At the r2SCAN+U+rVV10 level, Tl3CrCl5 (I4/mcm) shows a maximum local magnetic moment of 3.33 Bohr magnetons, a μ_0M of 0.00 T and an E(lowest non-FM order) − E(FM) of -3 meV per magnetic atom.
At the r2SCAN+rVV10 level, Ta2S4I (P-3m1) shows a maximum local magnetic moment of 0.30 Bohr magnetons, a μ_0M of 0.10 T, a magnitude of the spin polarisation of the Fermi-level density of states of 43 % and an E(lowest non-FM order) − E(FM) of 0.0 meV per magnetic atom.
According to r2SCAN, BaLaFe8 (P4/mmm) has a maximum local magnetic moment of 2.93 Bohr magnetons, a μ_0M of 0.00 T, a magnitude of the spin polarisation of the Fermi-level density of states of 0.0 % and an E(lowest non-FM order) − E(FM) of -33 meV per magnetic atom.
At the r2SCAN+U level, BeV2O4 (I4_1/a) shows a maximum local magnetic moment of 1.43 Bohr magnetons, a μ_0M of 0.00 T and an E(lowest non-FM order) − E(FM) of -120 meV per magnetic atom.
According to r2SCAN+U, CsMnO2 (I-42d) has a maximum local magnetic moment of 3.38 Bohr magnetons, a μ_0M of 0.62 T, a magnitude of the spin polarisation of the Fermi-level density of states of 100 % and an E(lowest non-FM order) − E(FM) of 74 meV per magnetic atom.
At the r2SCAN+U level, Cs2CoO3 (C2/m) shows a maximum local magnetic moment of 2.84 Bohr magnetons, a μ_0M of 0.00 T and an E(lowest non-FM order) − E(FM) of -289 meV per magnetic atom.
According to r2SCAN, EuNi3Cu2 (P6/mmm) has a maximum local magnetic moment of 6.63 Bohr magnetons, a μ_0M of 0.85 T, a magnitude of the spin polarisation of the Fermi-level density of states of 74 % and an E(lowest non-FM order) − E(FM) of 28 meV per magnetic atom.
At the r2SCAN+U level, Zn2Al3CrO8 (R-3m) shows a maximum local magnetic moment of 2.45 Bohr magnetons, a μ_0M of 0.00 T and an E(lowest non-FM order) − E(FM) of -2 meV per magnetic atom.
At the r2SCAN level, MgMn4O8 (Cm) shows a maximum local magnetic moment of 3.94 Bohr magnetons, a μ_0M of 0.00 T and an E(lowest non-FM order) − E(FM) of -29 meV per magnetic atom.
At the r2SCAN level, BaMnGe (P4/nmm) shows a maximum local magnetic moment of 4.09 Bohr magnetons, a μ_0M of 0.00 T, a magnitude of the spin polarisation of the Fermi-level density of states of 0.0 % and an E(lowest non-FM order) − E(FM) of -233 meV per magnetic atom. Experiment gives BaMnGe (P4/nmm) an ordered moment of 3.7 μB (for Mn, by neutron diffraction).
According to r2SCAN+rVV10, nickel monoxide (Fm-3m) has a maximum local magnetic moment of 1.57 Bohr magnetons, a μ_0M of 0.00 T and an E(lowest non-FM order) − E(FM) of -173 meV per magnetic atom. Measurements on NiO (Fm-3m) find an ordered moment of 1.81 μB (for Ni, neutron diffraction).
According to r2SCAN+rVV10, Rb2NiP2 (Cmcm) has a maximum local magnetic moment of 0.15 Bohr magnetons, a μ_0M of 0.05 T, a magnitude of the spin polarisation of the Fermi-level density of states of 47 % and an E(lowest non-FM order) − E(FM) of 11 meV per magnetic atom.
According to r2SCAN, RbCo4O8 (P-1) (remark: the magnetic order is undecided) has a maximum local magnetic moment of 0.80 Bohr magnetons, a μ_0M of 0.01 T, a magnitude of the spin polarisation of the Fermi-level density of states of 55 % and an E(lowest non-FM order) − E(FM) of -5 meV per magnetic atom.
According to r2SCAN, ScMn4Al8 (I4/mmm) has a maximum local magnetic moment of 3.21 Bohr magnetons, a μ_0M of 0.69 T, a magnitude of the spin polarisation of the Fermi-level density of states of 47 % and an E(lowest non-FM order) − E(FM) of 17.1 meV per magnetic atom.
At the r2SCAN level, IrO2F2 (Cc) shows a maximum local magnetic moment of 0.75 Bohr magnetons, a μ_0M of 0.00 T and an E(lowest non-FM order) − E(FM) of -144 meV per magnetic atom.
At the r2SCAN+U level, RbBiFe2O5 (P2/c) shows a maximum local magnetic moment of 3.68 Bohr magnetons, a μ_0M of 0.00 T and an E(lowest non-FM order) − E(FM) of -269.9 meV per magnetic atom.
According to r2SCAN, Zr13Co8Au6Sn13 (R3) has a maximum local magnetic moment of 1.63 Bohr magnetons, a μ_0M of 0.00 T and an E(lowest non-FM order) − E(FM) of -9 meV per magnetic atom.
According to r2SCAN, Rb2Fe5O9 (P-3m1) has a maximum local magnetic moment of 3.63 Bohr magnetons, a μ_0M of 0.00 T, a magnitude of the spin polarisation of the Fermi-level density of states of 0.0 % and an E(lowest non-FM order) − E(FM) of -314 meV per magnetic atom.
According to r2SCAN, La2AlMoO6 (R-3) has a maximum local magnetic moment of 1.56 Bohr magnetons, a μ_0M of 0.00 T and an E(lowest non-FM order) − E(FM) of -11.6 meV per magnetic atom.
According to r2SCAN+U+rVV10, MnAlBr5 (C2/c) has a maximum local magnetic moment of 4.50 Bohr magnetons, a μ_0M of 0.00 T and an E(lowest non-FM order) − E(FM) of -11 meV per magnetic atom.
According to r2SCAN+U, FeScF8 (Fm-3m) has a maximum local magnetic moment of 4.13 Bohr magnetons, a μ_0M of 0.66 T and an E(lowest non-FM order) − E(FM) of 3 meV per magnetic atom.
At the r2SCAN level, MnBe2 (P63/mmc) shows a maximum local magnetic moment of 3.06 Bohr magnetons, a μ_0M of 0.00 T, a magnitude of the spin polarisation of the Fermi-level density of states of 0.0 % and an E(lowest non-FM order) − E(FM) of -225.9 meV per magnetic atom.
According to r2SCAN, CuMnF6 (I4/mmm) has a maximum local magnetic moment of 2.50 Bohr magnetons, a μ_0M of 0.00 T and an E(lowest non-FM order) − E(FM) of -8 meV per magnetic atom.
According to r2SCAN+U, Mn2V3O8 (C2/m) has a maximum local magnetic moment of 4.15 Bohr magnetons, a μ_0M of 0.00 T and an E(lowest non-FM order) − E(FM) of -3 meV per magnetic atom.
At the r2SCAN level, K4ZnFe2GeO8 (P1) shows a maximum local magnetic moment of 3.51 Bohr magnetons, a μ_0M of 0.00 T and an E(lowest non-FM order) − E(FM) of -336 meV per magnetic atom.
According to r2SCAN, NdMnPdGe2 (I-4m2) (remark: 4f moments left out) has a maximum local magnetic moment of 3.83 Bohr magnetons, a μ_0M of 0.00 T, a magnitude of the spin polarisation of the Fermi-level density of states of 0.0 % and an E(lowest non-FM order) − E(FM) of -4.5 meV per magnetic atom.
At the r2SCAN level, LiFe2Pd4Cu (R-3m) shows a maximum local magnetic moment of 3.43 Bohr magnetons, a μ_0M of 0.84 T, a magnitude of the spin polarisation of the Fermi-level density of states of 71 % and an E(lowest non-FM order) − E(FM) of 33 meV per magnetic atom.
According to HSE06, NaPuBi2 (P4/mmm) has a maximum local magnetic moment of 5.62 Bohr magnetons, a μ_0M of 0.59 T and an E(lowest non-FM order) − E(FM) of 9 meV per magnetic atom.
According to r2SCAN, Na2Ti2As2O (I4/mmm) has a maximum local magnetic moment of 0.48 Bohr magnetons, a μ_0M of 0.00 T and an E(lowest non-FM order) − E(FM) of -20 meV per magnetic atom.
According to r2SCAN+rVV10, NbVF6 (P2_1/c) has a maximum local magnetic moment of 2.10 Bohr magnetons, a μ_0M of 0.42 T and an E(lowest non-FM order) − E(FM) of 9.9 meV per magnetic atom.
According to r2SCAN+rVV10, Nb2V2O7F5 (Cm) (remark: the magnetic order is undecided) has a maximum local magnetic moment of 0.74 Bohr magnetons, a μ_0M of 0.04 T and an E(lowest non-FM order) − E(FM) of 0.0 meV per magnetic atom.
According to r2SCAN, Fe6AuGa (R-3m) has a maximum local magnetic moment of 2.96 Bohr magnetons, a μ_0M of 1.87 T, a magnitude of the spin polarisation of the Fermi-level density of states of 54 % and an E(lowest non-FM order) − E(FM) of 127 meV per magnetic atom.